pyrite-type RhS2: calculated and measured properties

Lattice constant a
- lab: 5.57 Å (C2 (pyrite type))
- calculated, GGA-PBEsol: 5.664 Å

Volume
- lab: 14.40 Å³/atom (diffraction)
- calculated, GGA-PBE: 15.85 Å³/atom
- calculated, PET-OMAD-S (machine-learned potential): 15.15 Å³/atom
- calculated, r²SCAN: 15.75 Å³/atom
- calculated, GGA-PBEsol: 15.14 Å³/atom